B20 RuGe in P213, (001) surface, 4.8 Å film
functional: MACE-MPA-0 (machine-learned potential)
surface energy per unit area: 1.5 J m⁻²

MnP-type ZrTe (010), slab thickness = 7.6 Å
functional: PET-OMat-S (machine-learned potential)
surface energy per unit area: 0.8 J m⁻²

ordered Mg0.5Cd0.25Zn0.25O in Pm, #6
functional: DFT-PBE
calculated width of the largest electronic gap close to EF: 1.141 eV
calculated energy gap between occupied and unoccupied states: 1.141 eV

Fe2CoNi2 in I4/mmm
functional: DFT-PBEsol
V/N: 11 Å3/atom

rock-salt HfC in Fm-3m, (001) surface, 7.0 Å film
functional: DFT (LDA)
remark: doubtful: it includes the strain energy of another functional's geometry
surface energy per unit area: 2.2 J m⁻²
observed: HfC (phase not stated): mean surface energy 2.13 J/m² (1723 K, multiphase equilibrium)

ScCdInO4 in R3m, #160
functional: DFT (LDA)
harmonic mean of the directional hole effective masses: 2.141 mₑ

ordered Si0.5Ge2.5N4 in Cc, #9, neutral V_N center (site 5 of 8), periodic cell with 28 atoms
functional: DFT-PBEsol
average outward breathing displacement of the defect's nearest neighbours: -0.080 Å
displacement d_max of the most displaced host atom: 0.250 Å

ordered GaP0.4As0.6 in Cm, #8, neutral V_As center (site 2 of 3), periodic cell with 30 atoms
functional: DFT (LDA)
remark: doubtful
total spin magnetic moment of the cell: 0.000 μB
maximum local spin moment: 0.000 μB

GaAl2PAs2 in P3m1, #156, neutral Al_P center, 24-atom host supercell, chemical potentials taken from the elemental phases
functional: DFT-PBEsol
formation energy: 3.5 eV

VTaC2 in P4/mmm, #123
functional: DFT-PBE
elastic-constant Debye temperature TD: 693.7 K

ordered ZrSnS0.5Se3.5 in Cm, #8, two-dimensional structure, 1 monolayer
functional: PBE+D3(BJ)
electron work function: 5.8 eV

In4As3Sb in P3m1, (11-20) surface, 11.1 Å film
functional: DFT-r2SCAN
IP: 5.0 eV

Pb4Hf2TiSnO12 in I4mm, #107
functional: DFT-PBEsol
electron effective mass: 0.31 mₑ

anti-Ruddlesden-Popper Ca4Sb2O, neutral V_O center, periodic cell with 35 atoms
functional: HSE06+D3(BJ)
remark: doubtful
calculated width of the largest electronic gap close to EF: 0.855 eV

Sr4SSe3 in R-3m
functional: DFT-PBEsol
lattice parameter a: 4.344 Å
cell length c: 42.59 Å

W3MoS5Se3 in Pm, neutral S-on-Se antisite (next to 3 W), 24-atom cell, from the pure elements
functional: MACE-MPA-0 (machine-learned potential)
remark: doubtful: it includes the strain energy of another functional's geometry
formation energy: -0.5 eV

ordered Na0.5Li0.5TaO3 in R3, #146, neutral V_Ta center (site 1 of 2), periodic cell with 40 atoms
functional: DFT-PBE
remark: doubtful: the moment doesn't fit the electron count, so bands are partly filled on this k-mesh
total spin magnetic moment of the cell: 3.928 μB
maximum local spin moment: 0.530 μB

SnSi5 in P3m1, #156, Co_Si center (site 3 of 5), on 1 of 20 sublattice sites
functional: DFT-PBEsol
remark: doubtful
total spin magnetic moment of the cell: 0.332 μB
maximum local spin moment: 0.266 μB

ordered Ge0.75Si0.25 in P63mc, #186
functional: DFT (LDA)
lattice parameter a: 3.931 Å
cell length c: 12.88 Å

Be2CdZnTe4 in Cm
functional: DFT-PBEsol
Te–neighbour distance averaged over the 2 closest atoms: 2.473 Å

Mn2Sb in P4/nmm, #129
functional: DFT-PBEsol
remark: not the ground state
V/N: 16 Å3/atom
observed: volume 18.17 Å³/atom (diffraction)

RuO2 (001) in P42/mnm, #136, slab thickness = 6.2 Å
functional: DFT-PBE
remark: doubtful: it includes the strain energy of another functional's geometry
surface energy per unit area: 1.8 J m⁻²

spinel CdIn2O4 in Fd-3m, neutral H interstitial, 28-atom cell, from the pure elements
functional: PET-OMat-S (machine-learned potential)
formation energy: 0.5 eV

α-Fe (111), slab thickness = 8.9 Å
functional: PET-OMat-S (machine-learned potential)
surface energy per unit area: 2.8 J m⁻²
observed: Fe (δ, Im-3m): mean surface energy 1.91 J/m² (at melting point, in argon, zero creep)

Nb2SnWS4Se4 in Pmm2
functional: DFT (LDA)
remark: doubtful: it includes the strain energy of another functional's geometry
excess enthalpy over a mechanical mixture of Pmm2 NbWS2Se2 and Pmm2 NbSnS2Se2: 86.28 meV per atom

NbSe2 in P63/mmc, sheet, 3 layers
functional: PBE+D3(BJ)
DOS near EF (about ±0.2 eV): 0.894 states/eV per atom

ordered SnMoSe3.5S0.5 in Pm, #6
functional: r2SCAN+rVV10
remark: doubtful: it includes the strain energy of another functional's geometry
excess enthalpy over a mechanical mixture of P21/m SnMoSe4 and P21/m SnMoS4: 21.29 meV per atom

ZrNb3C4 in R-3m, #166, neutral V_Nb center (site 1 of 2), 32-atom host supercell, chemical potentials taken from the elemental phases
functional: PET-OMat-S (machine-learned potential)
formation energy: 5.3 eV

ordered Zr0.5Ti0.5Si in Pmn21, #31
functional: DFT (LDA)
DOS near EF (about ±0.2 eV): 0.282 states/eV per atom

antifluorite Na2Se in Fm-3m, #225
functional: DFT (LDA)
heat of formation: -1.1 eV per atom
observed: formation enthalpy -337.7 kJ/mol (single crystal, 298.15 K, average of two measurements, solution calorimetry)

wolframite InTaO4 in P2/c, (001) surface, 7.8 Å film
functional: HSE06@PBE
calculated band gap: 4.3 eV

GaAl2AsSb2 in Imm2
functional: MACE-MPA-0 (machine-learned potential)
heat of formation: -0.2 eV per atom